DFT results

compound & symmetry & system & theory & remark & result & experimental value \\
\hline
Mg₃S₂Te & P3m1, trigonal & Sb on the Mg site (next to 1 S and 3 Te), site fraction 1/12 & PET-OMat-S (machine-learned potential) & - & substitution energy E_sub 3.0 eV & - \\
SiO₂ & Pna2₁, orthorhombic & (100) surface, 5.1 Å thick film & PET-OMat-S (machine-learned potential) & - & surface energy per unit area 0.7 J/m² & SiO2 (phase not stated): mean surface energy 0.287 J/m² (surface free energy in vacuo) \\
YScB4 & Pmmm & - & MACE-MPA-0 (machine-learned potential) & - & volume per atom 11 Å^3/atom & - \\
Fe & Fm-3m, cubic & - & r2SCAN meta-GGA & doubtful & electronic density of states near the Fermi level (within about 0.2 eV) 1.540 states/eV per atom; mean Fermi speed 3.879 10⁵ m/s & - \\
Ni₂B & I4/mcm, tetragonal & (101) surface, 4.8 Å thick film & GGA-PBEsol & - & E_vac − EF 5.1 eV & - \\
PbSb2O6-type SrSb2O6 & P-31m & - & GGA-PBEsol & - & volume per atom 15 Å^3/atom & volume 14.35 Å³/atom (294 K, diffraction) \\
TiMo2VTe8 & Pm & - & PBE+D3(BJ) & - & E_f -0.3 eV per atom & - \\
C15 Laves phase BaPd2 & Fd-3m & neutral Pd vacancy, 24-atom cell & r2SCAN meta-GGA & - & electronic density of states near the Fermi level (within about 0.4 eV) 0.227 states/eV per atom & - \\